Calculated properties

| formula | symmetry | system | method | average volume per atom [A^3/atom] | measured |
|---|---|---|---|---|---|
| tetragonal CoAgAl2 intermetallic | P4/mmm | - | r2SCAN+rVV10 | 13.7 | - |
| rhombohedral Eu10Ru6Zn3Al intermetallic | R3 | - | PBE+U | 25.2 | - |
| CoCu3Al8 | C2 | - | SevenNet-0 (machine-learned potential) | 14.6 | - |
| hexagonal Co2RhNiP2 (cobalt rhodium nickel phosphide) | P-62m | under 10 GPa pressure | CHGNet 0.3.0 (machine-learned potential) | 11.1 | - |
| monoclinic MnFe5Co intermetallic | Cm | biaxially strained by +1% in the (100) plane | SevenNet-l3i5 (machine-learned potential) | 11.6 | - |
| rhombohedral In2TeSe | R3m | - | PET-MAD-S 1.6+D3(BJ) (machine-learned potential) | 32.2 | - |
| monoclinic TaNbC2 (tantalum niobium carbide) | Cm | uniaxially strained by -3% along [100] | PET-MAD-S 1.6 (machine-learned potential) | 11.1 | - |
| tetragonal HO | P4_12_12 | - | SevenNet-l3i5+D3(BJ) (machine-learned potential) | 7.7 | volume = 8.24 Å³/atom (diffraction) |
| WMo3 | P2/m | - | PET-OMat-S (machine-learned potential) | 15.9 | - |
| ZrSn3S6Se2 | Cm | - | MACE-MPA-0 (machine-learned potential) | 25.1 | - |
| rocksalt AlSb | Fm-3m | - | DFT (LDA) | 22.9 | AlSb (F-43m): volume = 28.86 Å³/atom (diffraction) |
| MgC2 | I4/mmm | - | PET-MAD-S 1.6 (machine-learned potential) | 12.4 | - |
| cubic LaFeO3 | - | under 4 GPa pressure | DFT-PBE | 11.3 | LaFeO3 (Pnma) at ambient pressure: volume = 12.14 Å³/atom (275 K, diffraction) |
| rhombohedral InGaSe2 (indium gallium selenide) | R3m | - | PBEsol+D3 | 25.6 | - |
| monoclinic Sb4As3I3 | C2/m | biaxially strained by +1% in the (001) plane | PBE+D3(BJ) | 29.9 | - |
| rhombohedral In3GaNAs3 | R3m | - | GFN1-xTB (tight binding) | 23.8 | - |
| tetragonal TiNbO4 (titanium niobium oxide) | I-4m2 | uniaxially strained by -0.8% along [110] | WC | 12.2 | - |
| ZnIn6SiN8 | Pm | - | DFT-PBEsol | 14.4 | - |
| Co4InTl | P-6m2 | at 2 GPa | DFT (LDA) | 13.1 | - |
| w-AlN | - | biaxially strained by +1.5% in the (0001) plane | revPBE+D3(BJ) | 10.5 | unstrained AlN (P63mc): volume = 10.43 Å³/atom (diffraction) |
| monoclinic Mn2SiTeO7 | Cm | biaxially strained by -0.8% in the (001) plane | PET-OMat-S (machine-learned potential) | 12.5 | - |
| tetragonal BaHfO2S | P4/mmm | - | DFT-PBEsol | 17.9 | - |
| cubic CaSO4 | F-43m | uniaxially strained by -1% along [111] | DFT-r2SCAN | 25.4 | unstrained CaSO4 (Cmcm): volume = 12.73 Å³/atom (diffraction) |
| MgAgAs-type LuAuSn | - | - | PW91 | 24.6 | volume = 23.58 Å³/atom (diffraction) |